crystal & space group & case & measured & functional & remark & result \\
\hline
TaSi$_{2}$ (tantalum disilicide) & P3$_{2}$12 & substitutional gold on the silicon site (Au$_{\mathrm{Si}}$), on 1 of 18 sublattice sites & - & WC & - & density of states within about 0.4 eV of the Fermi level 0.282 states/eV per atom \\
ordered W$_{0.5}$Mo$_{0.5}$Ge$_{2}$ & - & (110) thin film, thickness ≈ 9 Å & - & GGA-PBEsol & - & calculated band gap 0.00 eV \\
Zr3V2C5 & R-3m & neutral Zr vacancy (site 1 of 2), 40-atom cell & - & HSE & - & density of states within about 0.4 eV of the Fermi level 0.273 states/eV per atom \\
CaPt$_{2}$ZnSi & P4/nmm & neutral platinum-on-silicon antisite (Pt$_{\mathrm{Si}}$), 30-atom simulation cell & - & r²SCAN+SOC & - & density of states within about 0.4 eV of the Fermi level 0.408 states/eV per atom \\
Hf4SiGe3 & Pm-3m & - & - & r²SCAN & - & transverse speed of sound in a polycrystal 2.311 km/s; elastic Debye temperature 285.5 K \\
ZrV$_{6}$MnFe & Cm & - & - & SevenNet-l3i5 (machine-learned potential) & - & transverse speed of sound in a polycrystal 2.004 km/s; elastic Debye temperature 282.4 K \\
Cu$_{7}$Al & Fm-3m & neutral vacant aluminum site (Vac$_{\mathrm{Al}}$), 32-atom simulation cell & - & GGA-PBEsol & - & density of states within about 0.4 eV of the Fermi level 0.306 states/eV per atom \\
Sr2Au2PAs & P-6m2 & (11-20) surface, 4.4 Å film & - & r²SCAN+SOC & - & electron affinity 2.78 eV \\
BaPtSn$_{3}$ & I4mm & neutral platinum-on-tin antisite (Pt$_{\mathrm{Sn}}$) (9-fold site), relative to the pure elements, supercell of 25 atoms & - & PET-MAD-S 1.6 (machine-learned potential) & - & defect formation energy -0.10 eV \\
Au$_{3}$Cu$_{5}$Sn$_{8}$ & P-3m1 & neutral gold-on-tin antisite (Au$_{\mathrm{Sn}}$) (site 4 of 4), relative to the pure elements, supercell of 48 atoms & - & r²SCAN+D3(BJ) & doubtful: it includes the strain energy of another functional's geometry & defect formation energy 0.33 eV \\
bcc niobium & - & substitutional arsenic impurity (As$_{\mathrm{Nb}}$), doped with 12.5% arsenic & - & LDA (VWN) & - & density of states within about 0.4 eV of the Fermi level 0.712 states/eV per atom \\
BaLaAl$_{2}$Ge$_{2}$(11-20) surface & P-3m1 & film 6.4 angstroms in thickness & - & PET-OMAD-S (machine-learned potential) & - & surface energy 0.82 J/m² \\
Ba$_{2}$SO & P-4m2 & - & - & GGA-PBEsol & - & calculated band gap 2.14 eV \\
Mn$_{2}$SnF$_{6}$ & P-31m & - & - & PBEsol+DMFT & - & largest lasting moment of a d shell in the paramagnet 4.912 μB; largest instantaneous moment of a d shell 4.921 μB \\
Mo$_{3}$Zn & Pm-3n & substitutional cadmium on the zinc site (Cd$_{\mathrm{Zn}}$), on 1 of 8 sublattice sites & - & r²SCAN & - & lattice constant a 4.948 Å; mean distance from the doped site to its 12 nearest neighbours 2.819 Å; change in volume per atom 1.121 % \\
AuAg$_{4}$Al(010) surface & Cmmm & film 12.5 angstroms in thickness & - & WC & - & work function 4.27 eV \\
Mg$_{2}$Ni$_{3}$In(11-20) surface & P6$_{3}$/mmc & film 7.6 angstroms in thickness & - & MACE-MPA-0 (machine-learned potential) & - & surface energy 1.22 J/m² \\
CaZn & Pm-3m & (110) surface, 20.4 Å film & - & rev-vdW-DF2 & - & work function 3.23 eV \\
Ca2RhGeSn & C2/m, #12 & neutral Ge monovacancy, 30-atom supercell, referenced to the pure elements & - & GGA-PBEsol & - & defect formation energy 2.73 eV \\
Mg2RuIn & P63/mmc & (0001) surface, 4.2 Å film & - & MACE-MPA-0 (machine-learned potential) & - & surface energy 0.97 J/m² \\
GaAl$_{2}$Sb$_{3}$(010) surface & Cc & film 19.5 angstroms in thickness & - & HSE & - & ionization potential 5.11 eV \\
ZrPt$_{6}$Zn$_{5}$(010) surface & Cmmm & film 12.0 angstroms in thickness & - & GGA-PBEsol & - & work function 4.87 eV \\
Cs$_{2}$GeI$_{4}$ & I4/mmm & neutral iodine-on-germanium antisite (I$_{\mathrm{Ge}}$), 35-atom simulation cell & - & r²SCAN & - & mean outward shift of the defect site's first shell of neighbours 0.302 Å; largest shift of a host atom 0.309 Å \\
tetragonal CsAgCl$_{2}$ & - & - & CsAgCl2 (Cmcm): volume = 29.84 Å³/atom (diffraction) & GGA-PBEsol & - & volume 30.0 Å³ per atom \\
FeRh2Sn & I4/mmm & (100) surface, 8.2 Å film & - & HSE03 & - & calculated band gap 0.00 eV \\
W$_{2}$Co$_{3}$Pt$_{4}$(110) surface & C2/m & film 10.3 angstroms in thickness & - & r²SCAN & - & density of states within about 0.2 eV of the Fermi level 0.752 states/eV per atom; spin polarisation near the Fermi level -35.26 %; largest spin moment on one atom 1.841 μB \\
fergusonite yttrium niobate & C2/c & substitutional sodium on the niobium site (Na$_{\mathrm{Nb}}$), on 1 of 4 sublattice sites & - & r²SCAN+rVV10 & doubtful: it includes the strain energy of another functional's geometry & substitution energy 12.48 eV \\
2H-YCuO$_{2}$ & P6$_{3}$/mmc & substitutional silver on the copper site (Ag$_{\mathrm{Cu}}$), on 1 of 8 sublattice sites & - & PET-OMat-S (machine-learned potential) & - & substitution energy 0.53 eV \\
TaW & P-1 & substitutional molybdenum on the tantalum site (Mo$_{\mathrm{Ta}}$) (site 3 of 4), on 1 of 16 sublattice sites & - & HSE & - & density of states within about 0.4 eV of the Fermi level 0.559 states/eV per atom \\
FeIrGa(10-10) surface & P-62m & film 16.4 angstroms in thickness & - & HSE & doubtful: it includes the strain energy of another functional's geometry & surface energy 1.96 J/m² \\
CsRbOsO$_{4}$(100) surface & I-4 & film 6.6 angstroms in thickness & - & HSE & - & surface energy 0.13 J/m² \\
Ta$_{6}$CoSn$_{2}$ & P31m & substitutional lead on the tin site (Pb$_{\mathrm{Sn}}$), on 1 of 6 sublattice sites & - & rev-vdW-DF2 & doubtful: it includes the strain energy of another functional's geometry & substitution energy 1.20 eV \\